DFT results

SevenNet-0 (machine-learned potential) predicts that ThCo2H2 (P6/mmm, No. 191) has an average volume per atom of 12 Å³ per atom.

revPBE+D3(BJ) predicts that a 2D form of La2O2In2Se3S (on the lattice of La2O2Bi2Se3S) has a work function φ of 6.1 eV.

DFT (PBE) gives ordered Mg0.5Zn0.5O (R3m, No. 160) (at 3 GPa) an average volume per atom of 12 Å³ per atom.

In the lab, unstrained CrSb2 (I4/mcm) shows a saturation moment per atom of 0.4 μB (saturation moment). r2SCAN meta-GGA predicts that chromium diantimonide (Fdd2, No. 43) (+3% biaxial strain in the (010) plane, other dimensions held) has a magnetic moment of 0.0 Bohr magnetons per atom.

DFT (PBE) gives LaScNiO4 (I4mm) (at 6 GPa) a density of states within about 0.2 eV of the Fermi energy of 0.259 states/eV per atom, a spin polarization near the Fermi level of -61.82 % and a largest atomic spin magnetic moment of 0.357 Bohr magnetons.

DFT (PBEsol) gives ordered In0.5Ga0.5N (P3m1, No. 156) an elastic stiffness c33 of 309.5 GPa, an elastic stiffness c44 of 59.83 GPa, a Poisson's ratio (Hill) of 0.299, a calculated Vickers hardness (empirical relation) of 10.76 GPa, a longitudinal wave velocity of the polycrystalline aggregate of 6.142 km/s and a polycrystalline shear wave velocity of 3.290 km/s.

DFT (PBEsol) gives Ta4Mo2RuCo (R-3m, No. 166) a ΔE_f of -0.2 eV atom⁻¹.

DFT (PBEsol) predicts that KNi2Se2 (I4/mmm, No. 139) (+2% biaxial strain in the (001) plane, other dimensions held) (remark: without LO-TO splitting) has a highest Γ-point phonon frequency of 225 cm-1.